Simulation summary

BaAg2SnS4 in I222 by r2SCAN meta-GGA → lattice constant a 6.848 Å, lattice constant b 7.239 Å, lattice constant c 8.191 Å, density 4.908 g/cm³, mean distance to the nearest neighbour 2.534 Å, shortest distance from S to its first shell of neighbours 2.406 Å; vs measured: a = 6.885, b = 7.122, c = 8.136 Å (single crystal, single-crystal X-ray diffraction, on the paper's own axes), density = 4.99 g/cm³ (orthorhombic, single crystal, X-ray density)
orthorhombic MoW2O9 in Cmmm by DFT (PBEsol) → lattice constant a 7.403 Å, lattice constant b 12.79 Å, lattice constant c 3.802 Å, density 5.608 g/cm³, mean distance to the nearest neighbour 1.900 Å, shortest distance from W to its first shell of neighbours 1.901 Å
orthorhombic ordered Ga1.5Al1.5N2As in Pmm2, +2% uniaxial strain along [010] by r2SCAN meta-GGA → lattice constant a 3.407 Å, lattice constant b 3.533 Å, lattice constant c 14.21 Å, density 4.816 g/cm³, mean distance to the nearest neighbour 2.034 Å, shortest distance from As to its first shell of neighbours 2.346 Å
hexagonal SbVSe4 in P-6m2 by PBE+D3(BJ) → lattice constant a 3.465 Å, lattice constant c 12.85 Å, density 6.072 g/cm³, mean distance to the nearest neighbour 2.654 Å
tetragonal CdSnO2 in P4mm by PBE+D3(BJ) (remark: doubtful) → lattice constant a 3.935 Å
orthorhombic ZrSi3O8 in Fmm2, -2% uniaxial strain along [001] by DFT (PBE) → lattice constant a 5.510 Å, lattice constant b 13.14 Å, lattice constant c 13.75 Å, density 2.024 g/cm³, mean distance to the nearest neighbour 1.648 Å, shortest distance from O to its first shell of neighbours 1.616 Å
trigonal ordered GaTe0.75Se0.25 in P3m1, +2.25% biaxial strain in the (0001) plane by PBE+D3(BJ) → lattice constant a 4.097 Å, lattice constant c 16.23 Å, density 5.214 g/cm³, mean distance to the nearest neighbour 2.556 Å, shortest distance from Te to its first shell of neighbours 2.683 Å, longest distance from Te to its first shell of neighbours 2.687 Å
hexagonal CoMnZr12Te4 in P-62m, +1% biaxial strain in the (0001) plane by DFT-LDA → lattice constant a 7.756 Å, lattice constant c 7.016 Å, density 7.809 g/cm³, mean distance to the nearest neighbour 2.768 Å, shortest distance from Mn to its first shell of neighbours 2.552 Å, longest distance from Mn to its first shell of neighbours 2.552 Å
Li2NbOsS6 in R-3, at 4 GPa by DFT (PBEsol) → lattice constant a 5.983 Å, lattice constant c 15.66 Å, density 5.020 g/cm³, mean distance to the nearest neighbour 2.338 Å, shortest distance from Nb to its first shell of neighbours 2.399 Å, longest distance from Nb to its first shell of neighbours 2.399 Å
trigonal ordered In0.5Sc0.5N in P3m1, at 6 GPa by DFT (PBEsol) → lattice constant a 3.513 Å, lattice constant c 5.302 Å, density 5.502 g/cm³, mean distance to the nearest neighbour 2.086 Å, shortest distance from N to its first shell of neighbours 2.073 Å, longest distance from N to its first shell of neighbours 2.156 Å
monoclinic ordered Mg0.5Zn0.5WO4 in P2, at 4 GPa by DFT (PBE) → lattice constant a 4.692 Å, lattice constant b 5.718 Å, lattice constant c 4.941 Å, density 7.332 g/cm³, mean distance to the nearest neighbour 1.884 Å, shortest distance from Zn to its first shell of neighbours 2.028 Å
WMoC2 in P63/mmc, -1.5% biaxial strain in the (0001) plane by DFT (PBEsol) → lattice constant a 2.853 Å, lattice constant c 11.42 Å, density 12.53 g/cm³, mean distance to the nearest neighbour 2.172 Å, shortest distance from W to its first shell of neighbours 2.194 Å, longest distance from W to its first shell of neighbours 2.194 Å; vs measured: unstrained WMoC2 (hexagonal P6_3/mmc, P63/mmc): a = 2.907, c = 11.372 Å (ceramic, X-ray diffraction)
TiSiO4 in Fmmm, at 6 GPa by DFT (PBE) (remark: doubtful) → lattice constant a 5.458 Å, lattice constant c 13.85 Å, mean distance from the Ti site to its 4 nearest neighbours 1.780 Å
2H-tin disulfide by PBE+D3(BJ) → lattice constant a 3.665 Å, lattice constant c 5.802 Å, density 4.498 g/cm³, mean distance to the nearest neighbour 2.580 Å; vs measured: a = 3.66 Å (C6 (CdI2 type)), density = 4.5 g/cm³ (hexagonal)
monoclinic CuNiSe2S2 in P2/m by DFT (PBEsol) → lattice constant a 4.795 Å, lattice constant b 3.640 Å, lattice constant c 5.739 Å, density 5.708 g/cm³, mean distance to the nearest neighbour 2.282 Å, β of the conventional cell 90.51 °
triclinic ordered ZnSn0.25Ge0.25Si0.5N2 in P1, -2% uniaxial strain along [100] by DFT (PBE) → lattice constant a 5.127 Å, lattice constant b 5.502 Å, lattice constant c 6.534 Å, density 5.596 g/cm³, mean distance to the nearest neighbour 1.862 Å, shortest distance from Sn to its first shell of neighbours 2.028 Å